Simulation summary

Crystal & Symmetry & Case & Theory & Remark & Work function [eV] & measured \\
\hline
Mg$_{3}$Au (0001) surface & P6$_{3}$/mmc & film thickness 17.0 Å & PBE+D3(BJ) & - & 3.30 & - \\
beta-LiPb & Pm-3m & (110) surface, 17.6 Å film & DFT-PBE & - & 3.64 & - \\
Ta$_{2}$NbC$_{3}$ (001) surface & Immm & film thickness 19.0 Å & DFT-PBE & - & 4.16 & - \\
C40 NbSi2 & P6222 & (0001) surface, 6.6 Å film & DFT-PBEsol & - & 4.14 & NbSi2 (P6222): work function 4.18 eV (298 K) \\
W2MoS5Se & - & P substituting for S (site 4 of 5) in a sheet, 1 in 15 & DFT-PBEsol & doubtful & 5.78 & - \\
Ta$_{2}$W$_{2}$CN$_{3}$ (100) surface & Imm2 & film thickness 4.4 Å & DFT-PBEsol & - & 4.30 & - \\
Ag$_{2}$PdO$_{2}$ (010) surface & Immm & film thickness 9.1 Å & DFT-r2SCAN & - & 4.92 & - \\
Ta$_{2}$AsP (100) surface & Imm2 & film thickness 6.7 Å & DFT-PBE & - & 4.85 & - \\
MoTe$_{2}$ & - & As incorporated on the Te sublattice in a sheet, doped with 7.14% arsenic & WC & doubtful & 4.99 & - \\
NbWTe4 & Cm & sheet, 2 layers & vdW-DF-cx & - & 5.10 & - \\
RuRhCoAl$_{3}$ (010) surface & Amm2 & film thickness 8.3 Å & DFT-PBEsol & - & 4.85 & - \\
rutile VO2 & P42/mnm & (100) surface, 11.3 Å film & DFT-PBEsol & - & 5.78 & VO2 (P21/c): work function 4.81 eV \\
NiCu$_{5}$ (110) surface & P4/mmm & film thickness 3.6 Å & rSCAN & - & 4.92 & - \\
VPtSi (110) surface & F-43m & film thickness 8.1 Å & DFT-PBEsol & - & 4.63 & - \\
In$_{2}$Al$_{2}$Se$_{3}$Te$_{3}$ & - & Cl incorporated on the Te sublattice (next to 1 Al and 2 In) in a sheet, 1 of 6 replaced & BLYP & - & 4.46 & - \\
W$_{2}$MoSi$_{4}$Ge$_{2}$ (001) surface & C2 & film thickness 13.4 Å & DFT-PBEsol & - & 4.45 & - \\
TiGaSb (100) surface & Fdd2 & film thickness 6.6 Å & DFT-PBEsol & - & 4.16 & - \\
MoC & - & (11-20) film, about 7 Å thick & DFT (LDA) & - & 4.56 & - \\
orthorhombic Cu$_{2}$GeSe$_{3}$ (100) surface & Imm2 & film thickness 6.0 Å & DFT-PBEsol & - & 5.17 & - \\
ZrTiSi4 & F222 & (110) surface, 8.6 Å film & DFT-PBE & - & 3.98 & - \\
MoAl$_{2}$ (010) surface & Cmmm & film thickness 12.1 Å & DFT (LDA) & - & 4.55 & - \\
RuCuAl$_{4}$ (100) surface & I422 & film thickness 6.0 Å & DFT-PBE & - & 4.27 & - \\
body-centered tetragonal In (001) surface & - & film thickness 13.6 Å & PBE+D3(BJ)+SOC & - & 4.03 & In (I4/mmm): work function 4.12 eV \\
D03 Fe$_{3}$Ga (110) surface & Fm-3m & film thickness 8.0 Å & DFT-PBEsol & - & 4.81 & - \\
RuIr (10-11) surface & R-3m & film thickness 7.0 Å & DFT-PBE & - & 5.12 & - \\
ZnSiN$_{2}$ (11-20) surface & R-3m & film thickness 4.3 Å & PBE+D3(BJ) & - & 4.52 & - \\
NiSi & - & (001)-oriented film, thickness ≈ 8 Å & DFT-PBE & - & 4.48 & - \\
GeS & - & As incorporated on the S sublattice in a sheet, 1 of 16 replaced & DFT (LDA) & - & 4.67 & - \\
Pt3Au2Ag & Amm2 & (010) surface, 8.3 Å film & r²SCAN+D3(BJ) & - & 4.92 & - \\
vacancy-ordered double perovskite Cs$_{2}$WCl$_{6}$ (110) surface & - & film thickness 3.6 Å & DFT-r2SCAN & - & 4.01 & - \\
TiMoAl6 & C2/m & (010) surface, 9.5 Å film & DFT-PBE & - & 4.35 & - \\
Ti & - & (0001)-oriented film, thickness of about 9 Å, with substitution of the outermost Ti by Nb & DFT-PBE & - & 4.81 & - \\